{"formula": "Ba2MgAu6Si", "sg": "R-3m", "xc": "PBEsol", "volume [Å³ per atom]": 24}
{"formula": "Au2PdHf", "sg": "Pmmn, orthorhombic", "xc": "PET-OMat-S (machine-learned potential)", "volume [Å³ per atom]": 18}
{"formula": "Ba2N2F", "sg": "C2/c, monoclinic", "xc": "r²SCAN", "volume [Å³ per atom]": 20}
{"formula": "AgScCs2F6", "sg": "Fm-3m, cubic", "xc": "PBEsol", "volume [Å³ per atom]": 18}
{"formula": "Zn2Pd2Ca", "sg": "I4/mmm, tetragonal", "xc": "PBEsol", "volume [Å³ per atom]": 18}
{"formula": "Cu5AuPt6", "sg": "Immm, orthorhombic", "xc": "r²SCAN", "volume [Å³ per atom]": 14}
{"formula": "SnPb4S4Se", "sg": "Cm, monoclinic", "xc": "r²SCAN", "volume [Å³ per atom]": 27}
{"formula": "Cu2ZnCdGa2S6", "sg": "P1", "xc": "r²SCAN", "volume [Å³ per atom]": 20}
{"formula": "Ta2S5", "sg": "C2/c, monoclinic", "xc": "PBEsol", "volume [Å³ per atom]": 20}
{"formula": "Sr3GeO", "sg": "Imma", "xc": "B1WC", "volume [Å³ per atom]": 25, "measured": "Sr3GeO (Pnma): volume 25.73 Å³/atom (diffraction)"}
{"formula": "Ag8Li3", "sg": "C2/m, monoclinic", "xc": "PET-OMAD-S (machine-learned potential)", "volume [Å³ per atom]": 16}
{"formula": "BiCdBaF", "sg": "P4/nmm, tetragonal", "xc": "PBEsol", "volume [Å³ per atom]": 26}
{"formula": "BiPtAs", "sg": "P2_13, cubic", "xc": "r²SCAN", "volume [Å³ per atom]": 22}
{"formula": "Rb2GeBr2I2", "sg": "I4/mmm, tetragonal", "xc": "r²SCAN", "volume [Å³ per atom]": 40}
{"formula": "AuAgCs2Cl2F4", "sg": "Fmmm, orthorhombic", "xc": "SevenNet-l3i5+D3(BJ) (machine-learned potential)", "volume [Å³ per atom]": 24}
{"formula": "GaNaTe2", "sg": "I-42d, tetragonal", "xc": "MACE-MPA-0 (machine-learned potential)", "volume [Å³ per atom]": 35}